GGA-PBEsol gives TiMo3N4 in P-6m2 an average volume per atom of 9.7 Å3/atom.
GGA-PBE gives Na2LiAg2F5 in Imm2 an average volume per atom of 13.5 Å3/atom.
r²SCAN predicts that L12 TaCo3 in Pm-3m has an average volume per atom of 11.7 Å3/atom. As measured, it has a volume of 12.36 Å³/atom (diffraction).
LDA predicts that cubic indium phosphide in F-43m has an average volume per atom of 24.8 Å3/atom. In experiments on it, the volume is 25.27 Å³/atom (diffraction).
r2SCAN+rVV10 predicts that nisbite (nickel diantimonide) has an average volume per atom of 20.9 Å3/atom. In experiments on it, the volume is 20.95 Å³/atom (diffraction).
GGA-PBEsol gives Cd4Se3Te in Cm an average volume per atom of 30.2 Å3/atom.
rev-vdW-DF2 predicts that HfTiN2 in Pmmn has an average volume per atom of 10.6 Å3/atom.
GGA-PBEsol predicts that boron nitride (BN) in F-43m has an average volume per atom of 5.9 Å3/atom. As measured, it has a volume of 5.91 Å³/atom (diffraction).
SevenNet-l3i5 (machine-learned potential) predicts that Sn4S5Se3 in Cm has an average volume per atom of 26.0 Å3/atom.
PET-MAD-S 1.6+D3(BJ) (machine-learned potential) gives Ti2Br3Cl5 in P1 an average volume per atom of 26.8 Å3/atom.
GGA-PBEsol predicts that rock-salt LiCl in Fm-3m has an average volume per atom of 16.2 Å3/atom. As measured, LiCl (Fm-3m) has a volume of 17.00 Å³/atom (diffraction).
GGA-PBEsol gives Zn4CdHgS6 in Pm an average volume per atom of 21.1 Å3/atom.
PBEsol+D3(BJ) gives InGa2N3 in Cm an average volume per atom of 12.6 Å3/atom.
MACE-MPA-0 (machine-learned potential) gives Ga2AlInO6 in R3 an average volume per atom of 10.4 Å3/atom.
GGA-PBEsol gives Au4PbGe in I-4m2 an average volume per atom of 20.0 Å3/atom.
GGA-PBE gives SrAg2Si2 in I4/mmm an average volume per atom of 20.5 Å3/atom. Measurements on it find a volume of 20.11 Å³/atom (diffraction).